Calculated properties

cubic Hf$_3$VC$_4$ in Pm$\bar{3}$m, no. 221, Hf-site Ta (Ta$_{\mathrm{Hf}}$), 1/12 substitution by DFT (PBEsol) → density of states within about 0.4 eV of the Fermi energy 0.347 states/eV per atom
orthorhombic YSc$_2$CuAl$_3$Ge$_2$ in Amm2, no. 38, (010) surface, thickness t = 5.9 Å by r2SCAN meta-GGA → surface energy σ 1.25 J/m²
RbTlBr3 in R-3, Sn substituting for Tl (site 1 of 2), 1 in 6 by HSE06 hybrid DFT (remark: doubtful: it includes the strain energy of another functional's geometry) → substitution energy E$_{sub}$ -0.37 eV
BaInVF6 in P3m1, neutral F vacancy (site 1 of 2), 27-atom cell by r2SCAN meta-GGA → total magnetic moment per cell 7 Bohr magnetons, largest local magnetic moment (spin contribution) 2.108 Bohr magnetons
trigonal Ti$_6$Al$_2$N in P$\bar{3}$m1, no. 164, neutral Al-on-Ti antisite defect (Al$_{\mathrm{Ti}}$), 27-atom supercell by r2SCAN+rVV10 → density of states within about 0.4 eV of the Fermi energy 0.848 states/eV per atom
Cu2GeSe3 in P31m, neutral Cu vacancy (site 2 of 2), 36-atom cell, from the pure elements by r2SCAN meta-GGA → formation energy 0.33 eV
tetragonal SrHfO3 in I4/mcm by r2SCAN meta-GGA → a-axis lattice constant 5.743 angstrom, c lattice constant 8.294 angstrom
hexagonal ZrNi$_3$Si$_2$ in P6/mmm, no. 191, Zr-site Ti (Ti$_{\mathrm{Zr}}$), 1/6 substitution by r2SCAN meta-GGA → density of states within about 0.4 eV of the Fermi energy 0.506 states/eV per atom, spin polarisation of the electronic states near the Fermi level -4.38 %, total magnetic moment per cell 10.47 Bohr magnetons, largest local magnetic moment (spin contribution) 1.141 Bohr magnetons
B19 MoRh, (100) surface, thickness t = 6.6 Å by HSE03 → density of states within about 0.2 eV of the Fermi energy 0.937 states/eV per atom
cubic Ca$_6$Mg$_2$N in Fm$\bar{3}$m, no. 225, neutral missing N atom (v$_{\mathrm{N}}$), 36-atom supercell by HSE06 hybrid DFT → density of states within about 0.4 eV of the Fermi energy 0.661 states/eV per atom
Ba3Hf2O7 in I4/mmm, Sr substituting for Ba (9-fold site), 1 in 6 by MACE-MPA-0 (machine-learned potential) → substitution energy E$_{sub}$ -0.03 eV
triclinic Ba$_3$Sr$_3$Ca$_8$ in P$\bar{1}$, no. 2, neutral Ba-on-Ca antisite defect (Ba$_{\mathrm{Ca}}$) (next to 4 Ba, 6 Ca and 2 Sr), 28-atom supercell by DFT (PBEsol) → density of states within about 0.4 eV of the Fermi energy 1.429 states/eV per atom
Hf2Pt2AlSb in I-42d by r2SCAN+D3(BJ) → formation enthalpy -1.10 eV/atom
tetragonal ordered In$_{0.4}$Ga$_{0.2}$Al$_{0.4}$N in I$\bar{4}$m2, no. 119, neutral Ga-on-Al antisite defect (Ga$_{\mathrm{Al}}$), 50-atom supercell by r2SCAN meta-GGA → average outward displacement of the defect's nearest neighbors 0.054 angstrom, maximum host-atom displacement 0.057 angstrom
monoclinic Co$_4$NiPtAl$_6$ in C2/m, no. 12 by DFT (PBEsol) → formation enthalpy -0.66 eV/atom
BaNb2O6 in Pbam by HSE12s → calculated band gap 4.29 eV; vs experiment: BaNb2O6 (C2221): band gap 3.77 eV (powder, diffuse reflectance)
Ca6S5 in C2/m, (010) surface, 17.9 Å film by PET-MAD-S 1.6+D3(BJ) (machine-learned potential) → surface energy σ 1.19 J/m²
monoclinic Ti$_2$ZrMoSe$_6$S$_2$ in C2, no. 5 by r2SCAN+rVV10 → mean interatomic distance between selenium and its 3 nearest neighbouring atoms 2.588 angstrom, mean interatomic distance between sulfur and its 3 nearest neighbouring atoms 2.475 angstrom
YMn2Si in R3m by MACE-MPA-0 (machine-learned potential) → bulk elastic modulus 104 GPa
MgF$_2$, film, in (110) orientation,, ≈10-Å-thick layer by HISS → calculated lowest direct bandgap 9.259 eV
orthorhombic RbCu$_2$VS$_4$ in Ama2, no. 40, Rb-site Cs (Cs$_{\mathrm{Rb}}$), 1/4 substitution by r2SCAN+SOC → calculated widest band gap in the vicinity of the Fermi level 1.279 eV, calculated occupied-unoccupied gap 1.279 eV; vs experiment: undoped RbCu2VS4 (Ama2): band gap 1.45 eV (optical measurement)
monoclinic ordered AlP$_{0.4}$As$_{0.4}$Sb$_{0.2}$ in Cm, no. 8, (010) surface, thickness t = 8.0 Å by optB86b-vdW → conduction band minimum below the vacuum level 4.35 eV
rhombohedral Zr$_6$BI$_{12}$ in R$\bar{3}$, no. 148, neutral B self-interstitial (B$_{\mathrm{i}}$), 38-atom cell, μ$_i$ = μ$_i$(pure element) by r2SCAN meta-GGA → formation energy 1.10 eV
monoclinic ordered Hf$_{0.5}$Ti$_{0.5}$Ge$_{0.25}$Si$_{1.75}$ in C2, no. 5, Ge-site Zn (Zn$_{\mathrm{Ge}}$), 1/4 substitution by r2SCAN meta-GGA → a-axis lattice constant 8.751 angstrom, b-axis length 8.485 angstrom, c lattice constant 4.941 angstrom, average nearest-neighbor distance at the 14-coordinate dopant site 2.894 angstrom, relative variation of the volume per atom 0.153 %
orthorhombic Au$_3$Cu$_{13}$ in Amm2, no. 38 by HSE03 → density of states within about 0.4 eV of the Fermi energy 0.233 states/eV per atom
monoclinic ordered Pb$_2$CdTe$_{2.5}$Se$_{0.5}$ in C2/m, no. 12 by PET-MAD-S 1.6 (machine-learned potential) → V/N 32.0 Å³ per atom
trirutile NiTa$_2$O$_6$, (001) surface, thickness t = 13.5 Å by DFT (PBEsol) → surface energy σ 2.48 J/m²
AgAl in C2/m by DFT (PBEsol) → V/N 16.2 Å³ per atom; vs experiment: AgAl (R-3m): volume 17.18 Å³/atom (diffraction)
tetragonal KMoPO$_5$Cl in P4/nmm, no. 129 by DFT (PBEsol) → magnetic moment 0.11 μB/atom
monoclinic ordered Hf$_{0.4}$Zr$_{0.6}$Se$_{1.4}$Te$_{0.6}$ in Cm, no. 8 by DFT-LDA (remark: doubtful: it includes the strain energy of another functional's geometry) → formation enthalpy -1.17 eV/atom
ordered chalcopyrite ZnSnP$_2$, Sn-site Ti (Ti$_{\mathrm{Sn}}$), 1/10 substitution by r2SCAN meta-GGA → calculated widest band gap in the vicinity of the Fermi level 1.042 eV, calculated occupied-unoccupied gap 1.042 eV; vs experiment: undoped ZnSnP2 (chalcopyrite, I-42d): band gap 1.6 eV
tetragonal ordered Sr$_{0.5}$Ca$_{0.5}$NbO$_3$ in I$\bar{4}$2m, no. 121, Ca-site Mg (Mg$_{\mathrm{Ca}}$), 1/4 substitution by SG4 → density of states within about 0.4 eV of the Fermi energy 0.311 states/eV per atom